First-principles data

formula	symmetry	case	functional	remark	E_form [eV atom⁻¹]	experiment
tetragonal Zr2SnBaO6	P4/mmm, No. 123	-	GGA-PBEsol	-	-2.90	-
zircon-type ScPO4	I41/amd	-	LDA	-	-3.25	-
double perovskite CuSr2TeO6	-	-	GGA-PBEsol	-	-1.91	-
orthorhombic AlNi2As	Pmn21, No. 31	-	GGA-PBE	-	-0.41	-
cubic ordered SrZr0.5Hf0.5O3	Fm-3m, No. 225	-	GGA-PBEsol	-	-3.35	-
cubic FeSr2I6	Fm-3m, No. 225	-	LDA	-	-1.32	-
tetragonal ordered Cd0.2Hg0.8S	I-4m2, No. 119	-	PW91	doubtful: it includes the strain energy of another functional's geometry	-0.22	-
α-Si3N4	P31c, No. 159	-	LDA	-	-1.48	formation enthalpy = -828.7 kJ/mol, or -1.227 eV/atom (powder, 298.15 K, fluorine combustion calorimetry)
orthorhombic TaGeSi	Fdd2, No. 43	-	GGA-PBEsol	-	-0.39	-
trigonal ordered WS0.5Se0.5Te	P3m1, No. 156	-	vdW-DF	doubtful: it includes the strain energy of another functional's geometry	-0.18	-
rhombohedral Cs2Rb2PI	R-3m, No. 166	-	LDA	-	-0.75	-
tetragonal Sc2PBr3	P4/mmm, No. 123	-	BLYP	-	-1.52	-
trigonal ordered In0.5Ga0.25Sc0.25N	P3m1, No. 156	-	MACE-MPA-0+D3(BJ) (machine-learned potential)	-	-0.57	-
trigonal GaSc5N6	P-3m1, No. 164	-	GGA-PBEsol	-	-1.74	-
monoclinic PdPtTe2Se2	Pm, No. 6	-	PET-OMAD-S (machine-learned potential)	-	-0.36	-
Ni3In4	I4/mmm	-	LDA	-	-0.09	-
tetragonal HgPdRbCsI6	P4/nmm, No. 129	-	r2SCAN+D3(BJ)-ATM	doubtful: it includes the strain energy of another functional's geometry	-1.10	-
tetragonal TaScPb2O6	P4/mmm, No. 123	-	GGA-PBEsol	-	-2.51	-
orthorhombic Ni2Eu2Lu2C5	Pmm2, No. 25	-	PBE+U	-	-0.11	-
orthorhombic CrVO4	Cmcm	-	LDA	doubtful: it includes the strain energy of another functional's geometry	-2.43	-
Mn3PtAs	P-4m2	-	GGA-PBEsol	-	0.30	-
orthorhombic NbTi2CN2	Imm2, No. 44	-	WC	doubtful: it includes the strain energy of another functional's geometry	-1.42	-
hexagonal ScN	P63/mmc, No. 194	-	GGA-PBE	-	-1.59	ScN (Fm-3m): formation enthalpy = -75 kcal/mol (298 K)
orthorhombic MoReTa2P4	Pmm2, No. 25	-	GGA-PBEsol	-	-0.73	-
orthorhombic FeNaSe2	C2221, No. 20	-	LDA	doubtful: it includes the strain energy of another functional's geometry	-0.46	-
tetragonal TiGe2	I4/mmm, No. 139	-	optB88-vdW	-	-0.14	-
rhombohedral ordered MgZr0.5Hf0.5S3	R3, No. 146	-	GGA-PBE	-	-1.48	-
Pb3GeSe4	-	sheet	LDA	-	-0.05	-
orthorhombic Ag3Co	Pmm2, No. 25	-	PET-OMat-S (machine-learned potential)	-	0.31	-
Cs2TaNbS6	Fm-3m	-	LDA	doubtful: it includes the strain energy of another functional's geometry	-1.25	-
Ta4Cr2N3	C2/m	-	GGA-PBEsol	-	-0.84	-
monoclinic InAuCl4	C2/m, No. 12	-	LDA	doubtful: it includes the strain energy of another functional's geometry	-0.80	-